formula	symmetry	theory	G-modulus [GPa]	E [GPa]	Poisson's coefficient ν	crystal density [g/cm^3]	K [GPa]	A^U	lab value
monoclinic CoTi2As	P21/m	DFT-r2SCAN	80.0	203	0.27	6.45	144	0.55	-
monoclinic Ag2Sr3Ge4	C2/m	DFT-r2SCAN	30.7	77.0	0.25	5.54	49.8	0.33	-
orthorhombic CuRu4Ta3	Pmmm	DFT-r2SCAN	96.1	257	0.34	14	259	0.55	-
YTiO3	Cc	r2SCAN+U	72.5	186	0.29	4.81	141	0.38	YTiO3 (orthorhombic perovskite (GdFeO3 type), Pnma): bulk modulus 163 GPa (295 K, synchrotron powder XRD in diamond-anvil cell)
tetragonal Ga8NiY2	P4/mmm	DFT-r2SCAN	46.6	118	0.26	6.72	83.5	0.14	-
orthorhombic CrMnSb2O8	Cmmm	r2SCAN+U	95.9	248	0.29	6.00	190	1.9	-
orthorhombic HfIn2O5	Pnma	DFT-r2SCAN	63.5	168	0.33	7.91	160	0.32	-
tetragonal TiZrSi	P4/nmm	DFT-r2SCAN	77.5	196	0.26	5.22	136	1.8	-